Simulation summary

Ge2Se3S, sheet; PBE; density of states within about 0.2 eV of the Fermi level: 0.215 states/eV per atom
NbO2 (C2/m); PBEsol; volume: 13.3 Å³/atom; vs expt.: NbO2 (I41/a): volume = 11.68 Å³/atom (diffraction)
trigonal GaAl2Sb3 (P3m1), uniaxial strain ε = +2.4% along [0001]; PBE; volume: 30.6 Å³/atom
orthorhombic BaSrTi2O6 (Pmm2), uniaxial strain ε = +2.4% along [001]; r2SCAN; volume: 12.7 Å³/atom
cubic Mo3Ni (Pm-3m); LDA; volume: 13.7 Å³/atom
orthorhombic SiC3 (Imm2), uniaxial strain ε = +2% along [100]; PBEsol; mean electron mass: 0.41 m_e
tetragonal PrFe2Ge2 (I4/mmm), under +1.12% shear between [100] and [001]; MACE-MPA-0 (machine-learned potential) (remark: doubtful: it relaxed to a cell whose proportions differ from the given one's by over 8%); energy relative to the unstrained cell: 0.437 meV/atom; shear stress: 0.753 GPa
T′-La2CuO4 (I4/mmm), uniaxial strain ε = +1.2% along [110]; PBEsol; volume: 14.1 Å³/atom; vs expt.: unstrained La2CuO4 (Cmce): volume = 13.63 Å³/atom (diffraction)
tetragonal Be3B2O6 (P42/mnm), uniaxial strain ε = -3% along [100]; PET-OMat-S+D3(BJ) (machine-learned potential); energy relative to the unstrained cell: 4.677 meV/atom; uniaxial stress, positive in tension: -7.442 GPa
orthorhombic CSi3 (Cmcm); r2SCAN; bulk modulus: 134 GPa
rhombohedral K5CuSb2 (R-3m), +2.4% (0001) biaxial strain; r²SCAN+D3(BJ)-ATM (remark: without LO-TO splitting); top optical phonon: 247 cm-1
tetragonal Ag2YInSe4 (I-4); r2SCAN; calculated smallest direct gap: 1.476 eV